compound & space group & case & theory & V/N [Å³/atom] & experiment \\
\hline
metallic lithium (Li) & Im3̄m & under an applied pressure of 2 GPa & r2SCAN & 18.7 & Li (Im-3m) at ambient pressure: volume = 21.05 Å³/atom (20 K, diffraction) \\
kotulskite (palladium monotelluride) & P6₃/mmc & -2.4% uniaxial strain parallel to [0001] & PBEsol & 20.8 & unstrained PdTe (P63/mmc): volume = 21.17 Å³/atom (diffraction) \\